DFT results

TASK run on Y2S2Te [Immm] finished: theoretical bandgap = 3.01 eV
HSE06 run on AlB4As5 [R3m] finished: theoretical bandgap = 0.49 eV
r2SCAN run on hexagonal Gd2O3 finished: theoretical bandgap = 4.12 eV; vs measured: Gd2O3 (Ia-3): band gap 5.3 eV (approximate)
MS1 run on NbNi4 [I4/m], in the unit cell of NbPt4 finished: theoretical bandgap = 0.00 eV
PBE0+SOC run on Cd2InBiO6 [R3] finished: theoretical bandgap = 2.17 eV
HSE12s run on SnGe3C2 [Cm], at 4 GPa finished: theoretical bandgap = 0.00 eV
HSE06 run on La2CuZn [Pmm2] finished: theoretical bandgap = 0.00 eV
B3PW91 run on Ca6Pb2NF [Fm-3m] finished: theoretical bandgap = 1.01 eV
r2SCAN+D3(BJ) run on TiZr3SeTe7 [Pm] finished: theoretical bandgap = 0.00 eV
HSE06 run on NaGaTe2 [P-3m1] finished: theoretical bandgap = 0.37 eV
LDA run on B20 RuGe (remark: doubtful: the gap is so narrow that the bands may be crossed or inverted) finished: theoretical bandgap = 0.12 eV; vs measured: band gap 0.15 eV (B20 cubic, ceramic, electrical resistivity)
HSE06 run on TaNb2Ru3Ni3Cu3 [P-1] finished: theoretical bandgap = 0.00 eV
r2SCAN run on CdTlN3O6 [R3] finished: theoretical bandgap = 2.47 eV
TM run on In3Ga3Al2As8 [R3m] finished: theoretical bandgap = 0.31 eV
HSE06 run on Ti2GaGe3 [Amm2], biaxially strained by +1.6% in the (001) plane finished: theoretical bandgap = 0.00 eV
HSE06 run on La4Se3O4 [Amm2], biaxially strained by -1.6% in the (010) plane finished: theoretical bandgap = 1.91 eV; vs measured: unstrained La4Se3O4 (Amm2): band gap 1.9 eV (powder, diffuse reflectance)